| Crystal | Symmetry | Case | Theory | Remark | Cell volume per atom [Å³/atom] | lab value |
|---|---|---|---|---|---|---|
| ThSi2-type yttrium disilicide | I4_1/amd, #141 | -0.5% biaxial strain in the (110) plane | LDA | - | 18.2 | unstrained YSi2 (P6/mmm): volume = 17.53 Å³/atom (diffraction) |
| Li2GeTe3 | Imm2, #44 | - | PBEsol | - | 29.5 | - |
| SnCs2IClBr2 | Pm, #6 | - | r²SCAN+rVV10 | - | 44.4 | - |
| Nb3WS7Te | Pm, #6 | at 3 GPa | GFN1-xTB (tight binding) | - | 16.1 | - |
| Ir21B6Sn2 | Fm-3m | at 5 GPa | PBEsol | - | 12.7 | - |
| Bi6S2Te7 | C2/m, #12 | - | LDA | doubtful: it relaxed to a cell whose proportions differ from the given one's by over 8% | 31.3 | - |
| NbCsRb2O4 | I-4, #82 | - | PBEsol | - | 24.8 | - |
| FeIn2S4 | I-4 | -1.5% biaxial strain in the (110) plane | PET-OMat-S (machine-learned potential) | - | 24.3 | - |